Crystal	Space group	Case	Theory	Result	observed
BiO6PbSrTa	Amm2	Amm2 order with 100% unlike pairs	DFT-PBEsol	lattice parameter a 16.27 Å; unit-cell parameter b 6.237 Å; unit cell dimension c 6.528 Å; mass density 7.828 g/cm³; average nearest-neighbour interatomic distance 2.075 Å	-
GaInO3	R3c	-3% biaxial strain in the (0001) plane	DFT-PBEsol	lattice parameter a 5.109 Å; unit cell dimension c 14.20 Å; mass density 7.216 g/cm³; average nearest-neighbour interatomic distance 1.954 Å; shortest O–X distance (X in the first shell) 1.921 Å; maximum distance from O to its first-shell neighbors 2.230 Å	-
GeSiTi2	Pmmm	-	DFT-PBE	lattice parameter a 3.661 Å; unit-cell parameter b 3.788 Å; unit cell dimension c 4.457 Å; mass density 5.277 g/cm³; average nearest-neighbour interatomic distance 2.634 Å; shortest Si–X distance (X in the first shell) 2.634 Å	-
Ge8Si7Sn	Cm	-2.4% biaxial strain in the (100) plane	DFT-PBE	lattice parameter a 13.40 Å; unit-cell parameter b 3.913 Å; unit cell dimension c 13.57 Å; mass density 4.243 g/cm³; average nearest-neighbour interatomic distance 2.400 Å; shortest Ge–X distance (X in the first shell) 2.358 Å	-
AlAs2In3P2	Pmm2	Pmm2 order	DFT (r2SCAN)	lattice parameter a 4.155 Å; unit-cell parameter b 8.352 Å; unit cell dimension c 5.893 Å; mass density 4.737 g/cm³; average nearest-neighbour interatomic distance 2.496 Å	-
NiPd2PtSi4	Pm	+2% biaxial strain in the (010) plane	DFT-PBEsol	lattice parameter a 5.549 Å; unit-cell parameter b 3.367 Å; unit cell dimension c 6.055 Å; mass density 8.500 g/cm³; average nearest-neighbour interatomic distance 2.387 Å; shortest Ni–X distance (X in the first shell) 2.357 Å	-
AlAs6Ga5	Cm	-0.5% biaxial strain in the (001) plane	DFT (r2SCAN)	lattice parameter a 14.80 Å; unit-cell parameter b 3.978 Å; unit cell dimension c 9.584 Å; mass density 5.047 g/cm³; average nearest-neighbour interatomic distance 2.445 Å; shortest Ga–X distance (X in the first shell) 2.443 Å	-
rhombohedral Bi	-	-	DFT-PBE	lattice parameter a 4.583 Å; unit cell dimension c 12.16 Å; mass density 9.411 g/cm³; average nearest-neighbour interatomic distance 3.107 Å; minimum Bi–neighbor distance d_min 3.107 Å	a = 4.55, c = 11.86 Å (trigonal), density = 9.8 g/cm³ (rhombohedral, 298 K)
farringtonite Mg3O8P2	-	-	DFT-PBE	lattice parameter a 5.117 Å; unit-cell parameter b 8.322 Å; unit cell dimension c 8.941 Å; mass density 2.661 g/cm³; average nearest-neighbour interatomic distance 1.655 Å; interaxial angle β in the conventional cell 120.5 deg	a = 5.075, b = 8.236, c = 8.831 Å (powder XRD, on the paper's own axes), density = 2.74 g/cm³ (farringtonite, measured specific gravity)
MoW	Cmmm	-1% biaxial strain in the (010) plane	DFT-PBE	lattice parameter a 3.139 Å; unit-cell parameter b 4.534 Å; unit cell dimension c 4.447 Å; mass density 14.68 g/cm³; average nearest-neighbour interatomic distance 2.722 Å; shortest W–X distance (X in the first shell) 2.722 Å	-
CN4Si2	Aea2	+2.4% biaxial strain in the (001) plane	DFT-PBEsol	lattice parameter a 5.640 Å; unit-cell parameter b 14.35 Å; unit cell dimension c 4.808 Å; mass density 2.121 g/cm³; average nearest-neighbour interatomic distance 1.514 Å; shortest Si–X distance (X in the first shell) 1.729 Å	CN4Si2 (Aea2): a = 5.44, b = 13.58, c = 4.81 Å (powder, diffraction, on the paper's own axes)
hcp Zn	P63/mmc	at 4 GPa	DFT-PBEsol	lattice parameter a 2.587 Å; unit cell dimension c 4.695 Å; mass density 7.978 g/cm³; average nearest-neighbour interatomic distance 2.587 Å; shortest Zn–X distance (X in the first shell) 2.587 Å; maximum distance from Zn to its first-shell neighbors 2.783 Å	Zn (distorted hcp, P63/mmc) at ambient pressure: density = 7.13 g/cm³; Zn (hex, P63/mmc) at ambient pressure: a = 2.66 Å
Ca3Si8Sr	C222	-3.6% uniaxial strain along [010]	DFT (r2SCAN)	lattice parameter a 6.187 Å; unit-cell parameter b 13.07 Å; unit cell dimension c 6.197 Å; mass density 2.866 g/cm³; average nearest-neighbour interatomic distance 2.536 Å; shortest Sr–X distance (X in the first shell) 3.099 Å	-
InN4ScY2	R3m	+0.5% biaxial strain in the (11-20) plane	DFT-PBE	lattice parameter a 3.397 Å; unit cell dimension c 32.77 Å; mass density 6.011 g/cm³; average nearest-neighbour interatomic distance 2.362 Å; shortest Sc–X distance (X in the first shell) 2.292 Å; maximum distance from Sc to its first-shell neighbors 2.376 Å	-
B4N3P	P-6m2	-	PBE+D3(BJ)	lattice parameter a 2.724 Å; unit cell dimension c 13.21 Å; mass density 2.274 g/cm³; average nearest-neighbour interatomic distance 1.572 Å	-
trigonal Te	P3_221	-	DFT-PBE	lattice parameter a 4.518 Å; unit cell dimension c 5.957 Å; mass density 6.035 g/cm³; average nearest-neighbour interatomic distance 2.889 Å; shortest Te–X distance (X in the first shell) 2.889 Å; maximum distance from Te to its first-shell neighbors 2.889 Å	a = 4.45, c = 5.91 Å (hexagonal (trigonal symmetry)), density = 6.24 g/cm³ (hexagonal-rhombohedral, metallic)
Ni2PAs	P-6m2	+2% biaxial strain in the (0001) plane	DFT-PBEsol	lattice parameter a 3.567 Å; unit cell dimension c 4.828 Å; mass density 6.971 g/cm³; average nearest-neighbour interatomic distance 2.367 Å; shortest Ni–X distance (X in the first shell) 2.346 Å; maximum distance from Ni to its first-shell neighbors 2.482 Å	-
O3SnZn	R32	at 10 GPa	DFT-PBEsol	lattice parameter a 5.202 Å; unit cell dimension c 13.89 Å; mass density 7.102 g/cm³; average nearest-neighbour interatomic distance 2.001 Å; shortest Sn–X distance (X in the first shell) 2.014 Å; maximum distance from Sn to its first-shell neighbors 2.117 Å	-
Ti4CN	I-4m2	+0.5% biaxial strain in the (001) plane	DFT-PBEsol	lattice parameter a 4.178 Å; unit cell dimension c 8.776 Å; mass density 4.714 g/cm³; average nearest-neighbour interatomic distance 2.052 Å; shortest Ti–X distance (X in the first shell) 2.041 Å; maximum distance from Ti to its first-shell neighbors 2.095 Å	-
Se3As2S11	P-1	-	PBE+D3(BJ)	lattice parameter a 7.760 Å; unit-cell parameter b 9.552 Å; unit cell dimension c 11.08 Å; mass density 3.422 g/cm³; average nearest-neighbour interatomic distance 2.196 Å; shortest As–X distance (X in the first shell) 2.139 Å	-
C2SiTa	P3m1	+3% biaxial strain in the (0001) plane	DFT-PBE	lattice parameter a 3.317 Å; unit cell dimension c 5.455 Å; mass density 7.446 g/cm³; average nearest-neighbour interatomic distance 1.987 Å; shortest Ta–X distance (X in the first shell) 2.080 Å; maximum distance from Ta to its first-shell neighbors 2.168 Å	-
PbS3Ti	Pm-3m	at 1.5 GPa	DFT (r2SCAN)	lattice parameter a 4.732 Å; mass density 5.503 g/cm³; average nearest-neighbour interatomic distance 2.562 Å; shortest Pb–X distance (X in the first shell) 3.346 Å; maximum distance from Pb to its first-shell neighbors 3.346 Å; ΔV/V -1.700 %	PbS3Ti (tetragonal) at ambient pressure: density = 5.6 g/cm³ (experimental density)
C2NbTa	P-6m2	-	DFT-PBE	lattice parameter a 3.055 Å; unit cell dimension c 11.51 Å; mass density 10.63 g/cm³; average nearest-neighbour interatomic distance 2.273 Å; shortest Ta–X distance (X in the first shell) 2.271 Å; maximum distance from Ta to its first-shell neighbors 2.279 Å	-
HfN	P6_3/mmc	-1.6% uniaxial strain along [0001]	DFT-PBE	lattice parameter a 3.159 Å; unit cell dimension c 5.352 Å; mass density 13.82 g/cm³; average nearest-neighbour interatomic distance 2.262 Å; shortest Hf–X distance (X in the first shell) 2.262 Å; maximum distance from Hf to its first-shell neighbors 2.262 Å	unstrained HfN (NaCl type, Fm-3m): density = 13.936 g/cm³ (powder, 302 K, X-ray diffraction)
YMn8Zn3	I41/amd	-	DFT-PBE	lattice parameter a 9.910 Å; unit cell dimension c 6.483 Å	-
MoSeTe3W	P3m1	-1.5% biaxial strain in the (0001) plane	rev-vdW-DF2	lattice parameter a 3.425 Å; unit cell dimension c 13.91 Å; mass density 8.714 g/cm³; average nearest-neighbour interatomic distance 2.666 Å; shortest Te–X distance (X in the first shell) 2.719 Å; maximum distance from Te to its first-shell neighbors 2.723 Å	-
Ge3SiSn2	P3m1	+0.75% biaxial strain in the (0001) plane	DFT (r2SCAN)	lattice parameter a 4.217 Å; unit cell dimension c 20.70 Å; mass density 5.036 g/cm³; average nearest-neighbour interatomic distance 2.549 Å; shortest Sn–X distance (X in the first shell) 2.591 Å; maximum distance from Sn to its first-shell neighbors 2.674 Å	-
GeMg2O6Ti	R3	-	DFT (LDA)	lattice parameter a 4.973 Å; unit cell dimension c 13.61 Å; mass density 4.531 g/cm³; average nearest-neighbour interatomic distance 1.889 Å; shortest Mg–X distance (X in the first shell) 2.015 Å; maximum distance from Mg to its first-shell neighbors 2.145 Å	-
GaSbTi6	P-6m2	at 7.5 GPa	DFT (r2SCAN)	lattice parameter a 5.681 Å; unit cell dimension c 4.609 Å; mass density 6.170 g/cm³; average nearest-neighbour interatomic distance 2.820 Å	-
Mn2NNi2	Cmmm	-	DFT-PBE	lattice parameter a 6.088 Å; unit-cell parameter b 6.376 Å; unit cell dimension c 2.760 Å; mass density 7.478 g/cm³; average nearest-neighbour interatomic distance 1.932 Å; shortest Ni–X distance (X in the first shell) 1.931 Å	-
zinc-blende AlP	F-43m	-	DFT-PBE	lattice parameter a 5.506 Å; mass density 2.306 g/cm³; average nearest-neighbour interatomic distance 2.384 Å; shortest Al–X distance (X in the first shell) 2.384 Å; maximum distance from Al to its first-shell neighbors 2.384 Å	a = 5.467 Å, density = 2.4 g/cm³ (cubic, 300 K)
Bi2O3	P-3m1	at 3 GPa	DFT-PBE	lattice parameter a 3.864 Å; unit cell dimension c 5.958 Å; mass density 10.04 g/cm³; average nearest-neighbour interatomic distance 2.389 Å; shortest Bi–X distance (X in the first shell) 2.322 Å; maximum distance from Bi to its first-shell neighbors 2.353 Å	Bi2O3 (α (bismite), P21/c) at ambient pressure: density = 9.371 g/cm³ (298 K, X-ray density)